- LuMg2B6 (P6/mmm): DFT (r2SCAN) width of the photon-energy interval showing hyperbolic behaviour 0.00 eV, chroma C* 5, L* colour parameter 73, a* value 0.00, b* (yellowness/blueness) 5, minimum principal-axis plasma energy ħω_p,min 3.74 eV
- orthorhombic BaPbTi2O6 (Amm2, No. 38): DFT (r2SCAN) atomic volume 13.0 A^3/atom
- cubic NbPtSn (F-43m, No. 216): DFT-PBE net magnetization 0.30 μB per atom
- tetragonal Nb5Sb4 (I4/m, No. 87): DFT (r2SCAN) RMS Fermi velocity vF,rms 3.49 10⁵ m/s
- cubic LiCaAuSb (F-43m, No. 216): DFT (r2SCAN) atomic volume 21.6 A^3/atom
- trigonal barium pernitride (BaN2) (P3_121, No. 152): DFT (r2SCAN) atomic volume 18.6 A^3/atom [experiment: BaN2 (C2/c): volume 18.39 Å³/atom (295 K, diffraction)]
- tetragonal cesium tetraiodomercurate (Cs2HgI4) (I4/mmm, No. 139): DFT (r2SCAN) formation energy per atom -1.16 eV per atom
- rhombohedral CdGeTe2 (R-3m, No. 166): HSE06+D3 calculated Eg 0.00 eV
- Hg4SbTe3 (P-43m): PBEsol, quasi-harmonic to first order direction-averaged linear CTE at room temperature from PBEsol 6.3 ppm/°C, PBEsol mean coefficient of linear thermal expansion (CLTE) between 300 and 1000 K 6.8 ppm/°C, thermodynamic Gruneisen parameter γth from PBEsol at room temperature 0.65, PBEsol thermal pressure coefficient at room temperature 0.79 MPa/K
- B2 CuBe, wavelength: 800, thickness: 10: PBE, for the best-conducting or the mean polarisation lowest plasmon energy (best-conducting or mean polarization) 3.02 eV
- rhombohedral Pd3Sn2Se2 (R-3m, No. 166): DFT-PBEsol atomic volume 19.6 A^3/atom
- monoclinic Zn2(SO4)S (P2_1, No. 4): hybrid DFT (HSE06) calculated Eg 4.91 eV